DFT results

HfTaPt$_{10}$ (space group C2/m) (-1% (001) biaxial strain) was studied in PBEsol (remark: doubtful), where its elastic strain energy equals 3.161 meV atom⁻¹.

Within r2SCAN, Zn$_5$In$_2$S$_8$ (space group I$\bar{4}$m2) is found to have a unit-cell edge length a of 7.688 Å, a length of lattice vector c of 10.97 Å, a crystallographic density D$_x$ of 4.164 g cm⁻³ and an average nearest-neighbour interatomic distance of 2.335 Å.

Within MACE-MPA-0 (machine-learned potential), hcp Cd (-2.25% [11$\bar{2}$0] uniaxial strain) (remark: without LO-TO splitting) is found to have a maximum zone-center phonon frequency (no LO-TO splitting) of 85 cm-1.

Na$_2$InRhCl$_6$ (space group R3) was studied in mBEEF, where its CBM effective mass equals 0.85 m_0.

Within PBEsol+DMFT, YNiGa (space group P6$_3$/mmc) is found to have a largest lasting magnetic moment of any d shell in the paramagnetic regime of 0.064 Bohr magnetons, an instantaneous d-shell moment (maximum over sites) of 1.025 Bohr magnetons and a quasiparticle mass enhancement factor m*/m$_b$ of 1.127.

Within rVV10, TiP2O6F2 (space group P-3m1) (+1.5% biaxial strain in the (0001) plane, other dimensions held) is found to have a lowest optical-branch frequency at the BZ center (negative for an imaginary mode) of 35.48 cm-1.

MgSc$_3$O (space group Pmmm) was studied in HSE06, where its formation energy per atom equals -1.23 eV atom⁻¹.

Within B1WC, Be$_4$TeO$_7$ (space group F$\bar{4}$3m) is found to have a calculated minimum direct energy gap of 3.222 eV.

Within MACE-MPA-0 (machine-learned potential), monoclinic LiMnO$_2$ (space group C2/m) (remark: not the ground state; without LO-TO splitting) is found to have a maximum zone-center phonon frequency (no LO-TO splitting) of 558 cm-1. As measured, LiMnO2 (Pmmn) has a highest zone-centre phonon of 657 cm⁻¹ (powder, Raman).

IrCu$_2$Al (space group I4/mmm) was studied in HSE06, where its formation energy per atom equals -0.28 eV atom⁻¹.

Within MACE-MPA-0 (machine-learned potential), Ca2Pd3Au (space group R-3m) is found to have a mean atomic volume of 19.9 Å^3/atom.

Li2MgCdBiSb (space group Pmm2) was studied in LDA, where its calculated electronic band gap equals 0.38 eV.